Simulation summary

hexagonal Sc4ZnC2Bi in P-6m2, #187 / PBEsol / density of states within about 0.4 eV of the Fermi level: 0.598 states/eV per atom
TiAs in P213, (001) surface, 5.0 Å film / MACE-MPA-0 (machine-learned potential) / surface energy: 0.4 J/m²
orthorhombic NaIO3 in Pnma, #62, (1 0 0) facet, 9.6 Å film / r2SCAN+rVV10 / ionization potential: 7.3 eV
tetragonal Ag2HgGeSe4 in I-42m, #121, (1 0 0) facet, 11.8 Å film / HSE06 / ionization potential: 6.5 eV
tetragonal Mg5Y in P4/mmm, #123, (1 0 1) facet, 6.7 Å film / PBEsol (remark: doubtful) / density of states within about 0.2 eV of the Fermi level: 0.938 states/eV per atom
orthorhombic Nb2Co3Ag in Ama2, #40, (0 1 0) facet, 8.3 Å film / HSE06 / calculated band gap: 0.0 eV
monoclinic CsCrP2S7 in C2, #5 / r2SCAN / lattice constant a: 8.635 Å / lattice constant b: 9.655 Å / lattice constant c: 6.949 Å [experimental value: a = 8.587, b = 9.546, c = 6.75 Å (single crystal, 290 K, single-crystal X-ray diffraction, on the paper's own axes)]
monoclinic PbCdOCl2 in P21/c, #14, (0 0 1) facet, 8.9 Å film / HSE06 / electron affinity: 3.7 eV
trigonal Cd3S2Te in P3m1, #156, neutral cadmium-on-tellurium antisite defect, 24-atom cell, from the pure elements / HSE06 (remark: doubtful: it includes the strain energy of another functional's geometry) / defect formation energy: 3.1 eV
tetragonal TaRh2Al in I4/mmm, #139, (1 0 0) facet, 6.1 Å film / r2SCAN / density of states within about 0.2 eV of the Fermi level: 0.833 states/eV per atom
ZrSnSe4 in C2/m, sheet, 1 layer / TM / density of states within about 0.2 eV of the Fermi level: 0.177 states/eV per atom
Sc2Ru3Al in Cmmm, (100) surface, 4.3 Å film / PBEsol / density of states within about 0.2 eV of the Fermi level: 1.321 states/eV per atom
tetragonal SrCuGa6 in P4/mmm, #123 / r2SCAN / density of states within about 0.4 eV of the Fermi level: 0.227 states/eV per atom
orthorhombic Fe5SbAs3 in Imm2, #44 / PET-OMat-S (machine-learned potential) / transverse speed of sound in a polycrystal: 2.620 km/s / elastic Debye temperature: 354.9 K
YTaN2 in R-3m, O substituting for N, 1 in 14 / HSE06 / density of states within about 0.4 eV of the Fermi level: 0.271 states/eV per atom
Fr2WBr6, (111) thin film, about 12 Å thick (on the ordered crystal's own axes), with I for the outermost Br / BEEF-vdW / density of states within about 0.2 eV of the Fermi level: 1.296 states/eV per atom
tetragonal Ni6SbTe2 in I4mm, #107, bromine incorporated on the tellurium sublattice (8-fold site), 1 in 8 / r2SCAN / lattice constant a: 3.796 Å / lattice constant c: 18.90 Å / mean distance from the doped site to its 8 nearest neighbours: 2.647 Å / change in volume per atom: -0.150 %
tetragonal Zn2InAl2 in I4/mmm, #139, (1 0 0) facet, 5.9 Å film / BEEF-vdW / surface energy: 0.8 J/m²
tetragonal RuNi6Zn in P4/mmm, #123 / r2SCAN / lattice constant a: 3.543 Å / lattice constant c: 7.070 Å
cubic perovskite SrFeO3 in Pm-3m / r2SCAN+rVV10 / largest spin moment on one atom: 3.256 μB [experimental value: ordered moment 2.7 μB (cubic perovskite, for Fe, 77 K, stoichiometric, helical order)]
orthorhombic Pb2CdS3 in Immm, #71 / PBEsol / energy of formation: -0.5 eV per atom
monoclinic In2Ga2PAs3 in Pm, #6 / PBEsol+D3(BJ) / calculated gap between filled and empty levels: 0.070 eV
monoclinic CaMg8Rh4 in C2/m, #12, neutral rhodium-site vacancy, 26-atom cell, from the pure elements / r2SCAN / defect formation energy: 2.0 eV
tetragonal Sr3GeO5 in I4/mcm, #140, indium incorporated on the germanium sublattice, 1 in 4 / HSE06 / substitution energy: 4.6 eV
tetragonal Cu4Ni in I4/m, #87 / MS-PBEl / calculated band gap: 0.0 eV [experimental value: Cu0.8Ni0.2 (alloy): band gap 0 eV (metallic, no gap)]
Zr2TiGeO8 in C222 / HSE06 / calculated widest gap near the Fermi level: 4.497 eV / calculated gap between filled and empty levels: 4.497 eV
tetragonal U2Ni2Sn in P4/mbm, #127, (1 0 0) facet, 6.7 Å film / PBEsol / mean distance to the nearest neighbour: 2.528 Å / distance between the film's outermost nuclei: 4.713 Å / shortest distance between two atoms: 2.481 Å
orthorhombic LuZrCoNiAl in Pmm2, #25 / PBEsol / volume: 16 Å³ per atom
tetragonal WMoGeSi3 in P4mm, #99, neutral germanium-on-molybdenum antisite defect, 24-atom cell / r2SCAN / density of states within about 0.4 eV of the Fermi level: 0.285 states/eV per atom
Cu4C4N4SeS3 in Cm / r2SCAN / volume: 18 Å³ per atom
Fr2ThI6 in P-3m1 / HSE06 / lattice constant a: 8.661 Å / lattice constant c: 7.182 Å / density: 5.123 g/cm³ / mean distance to the nearest neighbour: 3.320 Å / shortest distance between two atoms: 3.063 Å
monoclinic RbGeF2Cl in P21/m, #11, (0 1 0) facet, 18.0 Å film / optB88-vdW / electron affinity: 2.4 eV